DFT results

Compound; Symmetry; Case; expt.; Theory; V/N [A^3/atom]
ordered In2Sb0.5P0.5Bi; I-4, tetragonal; +1% equibiaxial strain in (001); -; r2SCAN+rVV10; 33.8
In3CuSc3Si2; P-62m, hexagonal; -; -; r2SCAN+D3(BJ)-ATM+SOC; 18.9
LaSe2; Pma2, orthorhombic; -; -; mBEEF; 26.3
SnZrHfS6; Cm, monoclinic; -; -; HSE06+D3(BJ); 21.6
ZrSi2O6; P-31m, trigonal; -; -; OFR2; 9.5
Hf3C2F; P-3m1, trigonal; -; -; r²SCAN; 13.3
GaPdY2; Amm2, orthorhombic; -; -; r²SCAN; 23.1
VB2; R-3m, rhombohedral; -; VB2 (P6/mmm): volume 7.93 Å³/atom (295 K, diffraction); GGA-PBEsol; 8.2
Ga2Fe; Pmmm, orthorhombic; -; -; HSE; 16.5
CsAuMgTe2; Cmme; -; -; MACE-MPA-0 (machine-learned potential); 37.6
Pb2ZnSe2Te; P-3m1; -; -; r2SCAN-L; 27.5
rocksalt CdO; -; -; volume 12.95 Å³/atom (diffraction); optB88-vdW; 13.5
Sn3SSe5; R3; -; -; MACE-MPA-0+D3(BJ) (machine-learned potential); 25.1
GaInTe3; Cmc2_1, orthorhombic; +3% uniaxial strain parallel to [100]; -; r2SCAN+rVV10; 32.4
La3YO; Pm-3m; at 0.5 GPa; -; MACE-MPA-0 (machine-learned potential); 27.7
LaCsSeTe; R3m, rhombohedral; -; -; r²SCAN; 40.0